DFT results

When LaSc2InN4 (Pmmm) is calculated with DFT-PBEsol, the atomic volume is 13 Å^3/atom. When V2O5 (Cc) is calculated with HSE03, the calculated energy gap is 2.6 eV. Experimentally, V2O5 (orthorhombic Pmmn) has an optical gap of 2.11 eV (powder, 300 K, UV-vis diffuse reflectance). We ran DFT-PBEsol on cubic Hg1 Li1 Pt1 Ta1 (F4̄3m, No. 216) and found that its enthalpy of formation is -0.3 eV/atom. We ran DFT-PBEsol on orthorhombic ordered CaTe₀.₂Se₀.₈ (Immm, No. 71) and found that its atomic volume is 26 Å^3/atom. When tetragonal Ca2 In1 La1 N1 (P4/mmm, No. 123) is calculated with DFT-PBEsol, the softest optical mode frequency at q = 0 (negative if unstable) is 45.02 1/cm. We ran vdW-DF-cx on hexagonal Bi1 I1 Se1 (P6₃mc, No. 186) and found that its hole effective mass (harmonic mean over directions) is 0.900 m₀, its Hill-averaged shear modulus G_H is 13.49 GPa, its polycrystalline Young's modulus (Hill) is 34.31 GPa, its C11 is 51.71 GPa and its C12 is 21.34 GPa. When monoclinic Ag1 Cd1 K1 S2 (P2/c, No. 13) is calculated with r2SCAN+D4 (remark: doubtful: it includes the strain energy of another functional's geometry), the enthalpy of formation is -0.8 eV/atom. We ran DFT-r2SCAN on CsLaSTe (R3m) (remark: without LO-TO splitting) and found that its highest phonon wavenumber at q = 0 (without LO–TO splitting) is 201 1/cm. We ran DFT-r2SCAN on hexagonal Al3 Ir2 Y1 (P6/mmm, No. 191) and found that its ρ_ab (phonon-limited, 300 K) is 42.05 micro-ohm cm, its phonon-limited resistivity along the c axis at 300 K is 11.09 micro-ohm cm, its total EPC strength λ is 0.677 and its electron mean free path at 300 K is 7.049 nm. When hexagonal Ge2 Hf3 Si1 W3 (P6̄2m, No. 189) is calculated with DFT-HSE06, the calculated energy gap is 0.0 eV. We ran r2SCAN+SOC on tetragonal Ag1 Mo1 Zn2 (P4/mmm, No. 123) and found that its electronic DOS in a window of about ±0.2 eV centered on the Fermi energy is 0.306 states/eV per atom and its average Fermi velocity is 7.614 10⁵ m/s. When tetragonal Ga1 Hf1 Ni6 (P4/mmm, No. 123) is calculated with PET-OMat-S (machine-learned potential), the bulk modulus B_0 is 182 GPa. We ran DFT-PBEsol on tetragonal Mo1 Sn1 W1 (I4/mmm, No. 139) and found that its softest optical mode frequency at q = 0 (negative if unstable) is 62.91 1/cm. We ran HSE06+D3 on orthorhombic Br1 I2 La1 (Cmcm, No. 63) (+3% (010) biaxial strain) and found that its maximum first-shell bond length around iodine is 3.514 Å and its lattice strain perpendicular to the (010) planes is -1.768 %. We ran DFT-r2SCAN on trigonal Cu3 O4 P1 (P3̄m1, No. 164) and found that its conduction-band effective mass is 0.82 m₀. We ran DFT-r2SCAN on Ta3W5N8 (C2/m) and found that its electronic DOS in a window of about ±0.4 eV centered on the Fermi energy is 0.382 states/eV per atom and its maximum zone-centre phonon frequency ω_max of the modelled cell is 610.7 1/cm. When cubic Ir1 Si1 Ta1 (F4̄3m, No. 216) (-2.25% (001) biaxial strain) is calculated with DFT-PBEsol, the atomic volume is 17 Å^3/atom. When unstrained Ir1 Si1 Ta1 (Pnma) is measured, the volume is 14.64 Å³/atom (diffraction). When orthorhombic Ga2 Mg3 Rh1 (Immm, No. 71) ([100] axis strained uniaxially by +2%) is calculated with DFT-PBEsol, the electronic DOS in a window of about ±0.2 eV centered on the Fermi energy is 0.455 states/eV per atom, the energy difference ΔE with respect to the unstrained lattice is 0.625 meV/atom and the uniaxial stress σ (positive in tension) is 0.509 GPa. When orthorhombic Al2 Cu1 Ga1 Ge2 Sc3 (Amm2, No. 38) is calculated with DFT-PBEsol, the electronic DOS in a window of about ±0.2 eV centered on the Fermi energy is 0.512 states/eV per atom, the Hill-averaged shear modulus G_H is 61.18 GPa, the polycrystalline Young's modulus (Hill) is 152.2 GPa, the polycrystalline Poisson's ratio ν (Hill average) is 0.244, the polycrystalline P-wave velocity is 5.936 km s⁻¹ and the v_t (polycrystal) is 3.455 km s⁻¹. We ran PET-OMAD-S (machine-learned potential) on tetragonal Ga4 Sb2 Sn1 Te1 (I4̄2m, No. 121) and found that its bulk modulus B_0 is 46 GPa. We ran DFT-HSE06 on rhombohedral As2 Be1 Rb4 (R3̄m, No. 166) and found that its calculated energy gap is 1.4 eV. When rhombohedral ordered Ba₀.₅Sr₀.₅S₀.₅Te₀.₅ (R3m, No. 160) is calculated with DFT-r2SCAN, the softest optical mode frequency at q = 0 (negative if unstable) is 79.65 1/cm, the orientationally averaged electronic relative permittivity ε_r,∞ is 4.964, the orientationally averaged refractive index in the long-wavelength limit is 2.228 and the birefringence Δn (n_e − n_o) is -0.011. We ran DFT-PBEsol on trigonal Ag3 Al1 Ga2 S6 (P31m, No. 157) (remark: doubtful) and found that its orientationally averaged electronic relative permittivity ε_r,∞ is 9.894 and its orientationally averaged refractive index in the long-wavelength limit is 3.146. When cubic Ca2 O7 Ta2 (Fd3̄m, No. 227) (under 2.5 GPa pressure) is calculated with GAM, the atomic volume is 13 Å^3/atom. As measured, Ca2 O7 Ta2 (Fd-3m) at ambient pressure has a volume of 12.67 Å³/atom (diffraction).